First-principles data

Crystal & Symmetry & Case & observed & Functional & Result \\
\hline
Hf$_{2}$Zr$_{2}$C$_{3}$ & R3m & Cl$_{C}$ center (site 3 of 3), 16.7% Cl & - & DFT (PBEsol) & D(E) averaged from about 0.4 eV below to about 0.4 eV above E$_{F}$ 0.486 states/eV per atom \\
scotlandite (lead sulphite) & - & - & volume = 14.77 Å³/atom (diffraction) & DFT (PBEsol) & volume 14.5 Å³ per atom \\